Compound & Symmetry & Case & Theory & Remark & Result & measured \\
\hline
C6H4BCl3N2Te & C2/m & - & HSE06+D3(BJ) & - & theoretical minimum direct band gap 2.014 eV & - \\
AlPb2TaO6 & Fm-3m & - & DFT-r2SCAN & without LO-TO splitting & maximum zone-center phonon frequency (no LO-TO splitting) 833 1/cm & - \\
Sn4SbAs2 & Ama2 & - & DFT-PBEsol & - & formation energy per atom 0.03 eV per atom & - \\
MgGeAs2 & I-42d & at 0.5 GPa & vdW-DF2 & - & elastic modulus C44 33.39 GPa; isotropic Poisson ratio (VRH) 0.269; vL (polycrystal) 4.529 km/s; transverse wave speed cT in a polycrystalline solid 2.546 km/s; Debye temperature derived from elastic moduli 280.8 K & - \\
Cs2AgBiBr6 & Fm-3m & +2.4% biaxial strain in the (001) plane & DFT (LDA) & - & theoretical minimum direct band gap 2.121 eV & Cs2AgBiBr6 (Fm-3m): smallest direct gap 2.5 eV (film, optical absorption) \\
LaCaPS & R-3m & - & DFT-PBEsol & - & electron band mass 1.69 m_e & - \\
Sr3Al2O6 & I4/mmm & +2.4% biaxial strain in the (100) plane & HSE06+BSE & - & binding energy E_bind of the lowest momentum-direct exciton 0.802 eV; n_BSE(589 nm) 1.871 & unstrained Sr3Al2O6 (phase not stated): refractive index 1.728 (at 589 nm) \\
FeCo2Sn & P4/mmm & +1.6% biaxial strain in the (001) plane, other dimensions held & PBEsol+SOC & - & total magnetic moment per atom 1.34 μB/atom & FeCo2Sn (Fm-3m): saturation moment per atom 1.295 μB (film, 5 K, magnetometry) \\